Computed values

With HSE06@PBE, we obtain for ilmenite-type ZnSnO3 (R-3) a calculated smallest direct gap of 3.381 eV. In the lab, it shows an optical gap of 3.7 eV (at an unstated temperature, by optical absorption).
Calculations on an atomically thin sheet of PtTe2 (platinum ditelluride) with DFT-PBEsol yield a calculated smallest direct gap of 1.046 eV.
Calculations on Pb8S3Se5 (#6) (biaxial ε∥ = -1.6%, (001) plane) with DFT-HSE06 yield a calculated smallest direct gap of 0.702 eV.
With GW (G0W0@PBE), we obtain for rock-salt sodium bromide (#225) (under uniaxial strain of +3% in the [001] direction) a calculated smallest direct gap of 6.358 eV. As measured, unstrained NaBr (Fm-3m) has a band gap of 7.1 eV.
Calculations on CdK4P2 (#166) (constrained to the K4ZnP2 lattice) with HSE06@PBE yield a calculated smallest direct gap of 1.668 eV.
With DFT-HSE06, we obtain for wurtzite cadmium telluride (#186) a calculated smallest direct gap of 1.303 eV. In experiments on CdTe (P63mc), the band gap is 1.47 eV (film, UV-Vis absorption).
Calculations on Sc2O3 (scandium oxide) (#167) with DFT-HSE06 yield a calculated smallest direct gap of 6.215 eV. In experiments on Sc2O3 (cubic, Ia-3), the band gap is 6.0 eV.
Calculations on Cd3PbS2Se2 (#8) (biaxial ε∥ = +2%, (100) plane) with TPSS yield a calculated smallest direct gap of 1.446 eV.
With optB88-vdW, we obtain for cubic perovskite barium zirconate (biaxial ε∥ = -1%, (111) plane) a calculated smallest direct gap of 3.351 eV. When unstrained BaZrO3 (cubic perovskite, Pm-3m) is measured, the smallest direct gap is 4.89 eV (UV-visible transmittance).
Calculations on InSc2YN4 (#160) (biaxial ε∥ = +1.5%, (0001) plane) with DFT-PBE yield a calculated smallest direct gap of 1.665 eV.
Calculations on Ge3Si3N8 (R3) with DFT-PBE yield a calculated smallest direct gap of 2.911 eV.
Calculations on AlIn3Sc2N6 (#6) (uniaxial [100] strain of +2%, laterally clamped) with DFT-PBEsol yield a calculated smallest direct gap of 1.637 eV.
Calculations on ScGaMgO4 (R3m) with WC yield a calculated smallest direct gap of 3.257 eV.
Calculations on PbTiBa2O6 (#123) with DFT-r2SCAN yield a calculated smallest direct gap of 0.448 eV.
With PBE0, we obtain for GaSc2N3 (#164) (under uniaxial strain of -2.4% in the [11-20] direction) a calculated smallest direct gap of 3.734 eV.
With HSE06@PBE, we obtain for AlGaIn2O6 (#187) (biaxially strained by +1% in the (0001) plane, cell otherwise fixed) a calculated smallest direct gap of 3.592 eV.